DFT results

HISS predicts that tetragonal Sc2FeSn4Ge2 (#139) (remark: doubtful) has a density of states within about 0.2 eV of the Fermi energy of 0.113 states/eV per atom. In experiments on C8H4Br2O2 (C2/c), the volume is 13.29 Å³/atom (200 K, diffraction). rVV10 predicts that monoclinic C8H4Br2O2 (#15) has a mean atomic volume of 12.8 Å³/atom.